Computed values

* Hf2TiO6 (P21/c): DFT (r2SCAN) G 84 GPa, elastic modulus (E) 216 GPa
* TbWN3 (Iba2): DFT (r2SCAN) D_calc 9.46 g cm⁻³, E_compound − E_competing phases 35 meV/atom
* BiMoO4Cl (Pca21): r2SCAN+D4 total magnetic moment per atom 0.00 μB per atom
* (CH4)(S8) (P2): hybrid DFT (HSE06) calculated E_g 3.05 eV
* OsAsP (Pmn21): hybrid DFT (HSE06) calculated E_g 1.36 eV
* LiSr3AlSb2Se2 (P2/m): DD-r2SCANH with spin-orbit coupling DD-r²SCANH E_g(min. direct) − E_g(fundamental) 0.08 eV
* zinc zirconate (R-3): DFT (r2SCAN) total magnetic moment per atom 0.00 μB per atom
* SrNi4B (P6/mmm): DFT (r2SCAN) formation energy from the elements -0.17 eV atom⁻¹
* Li2CuNbS4 (P-42m): hybrid DFT (HSE06) calculated direct gap E_g^dir 3.37 eV
* Ca7BeMn8Te8O48 (P1): r2SCAN+U (remark: the magnetic order is undecided) largest local moment 2.62 μB
* Li6Ba8Ca2NF23 (I4/mmm): DFT (r2SCAN) G 40 GPa, elastic modulus (E) 101 GPa
* monoclinic LaTaO4 (P21/c): r2SCANh mean atomic volume 13.6 Å³ per atom; vs expt.: volume 13.58 Å³/atom (diffraction)
* (001)-oriented Fe3NiAl4 surface (Pmma): DFT (r2SCAN) surface energy per unit area 2.11 J/m^2
* InV3O8 (P21/m): DFT (r2SCAN) total magnetic moment per atom 0.00 μB per atom
* 2H-VSe2 (P63/mmc): r2SCAN+rVV10 sliding barrier ΔE_slide 1.45 meV/Å^2, sliding energy barrier (higher value if there are two interlayer gaps) 1.45 meV/Å^2
* Ca3NF3 (Pm-3m): r2SCAN+rVV10 formation energy from the elements -3.12 eV atom⁻¹
* Sc6Sn2O (P-3m1): DFT (r2SCAN) D_calc 4.84 g cm⁻³, E_compound − E_competing phases 6 meV/atom, cohesive energy 4.89 eV atom⁻¹, electronic DOS g(E_F) 0.56 per eV per atom
* HfNi6InGa6 (R-3m): r2SCAN+rVV10 formation energy from the elements -0.30 eV atom⁻¹
* ScPS (Pnma): DFT (r2SCAN) formation energy from the elements -1.57 eV atom⁻¹
* (112)-oriented Sc5Zr2Ta3Os10 surface (I4/mmm): DFT (r2SCAN) vacuum work function 3.65 eV
* TaNbN2 (Pmm2): DFT (r2SCAN) G 245 GPa, elastic modulus (E) 594 GPa
* ZnInAlO4 (P2/m): hybrid DFT (HSE06) calculated E_g 3.51 eV
* thulium hafnate (P1): hybrid DFT (HSE06) (remark: without LO-TO splitting) highest-frequency Γ mode without LO–TO splitting 815 cm⁻¹
* LaPd2Ga2 (I4/mmm): DFT (r2SCAN) D_calc 8.27 g cm⁻³, E_compound − E_competing phases 35 meV/atom, cohesive energy 4.40 eV atom⁻¹, electronic DOS g(E_F) 0.71 per eV per atom
* SiOSe3 (P31): r2SCAN+rVV10 compression modulus 11 GPa
* PdTi39N40 (Cm), neutral missing N atom (v(N)), N-rich: DFT (r2SCAN) ΔE_f 0.45 eV
* TiV2MoO10 (P21): r2SCAN+rVV10 D_calc 3.23 g cm⁻³, E_compound − E_competing phases 25 meV/atom, cohesive energy 6.07 eV atom⁻¹
* Li31MnO8SeCl15 (P2): DFT (r2SCAN) D_calc 2.22 g cm⁻³, E_compound − E_competing phases 39 meV/atom, cohesive energy 3.69 eV atom⁻¹
* W2OsRh3 (Pmn21): DFT (r2SCAN) formation energy from the elements -0.17 eV atom⁻¹
* (110)-oriented NbW2B surface (Pmmn): DFT (r2SCAN) surface energy per unit area 3.39 J/m^2
* La12OCl34 (P-1): r2SCAN+U ΔSCF, scaled to measurement estimated lowest 4f→5d absorption energy of Ce³⁺ 3.62 eV
* Ti3W10C13 (P-6): DFT (r2SCAN) G 219 GPa, elastic modulus (E) 543 GPa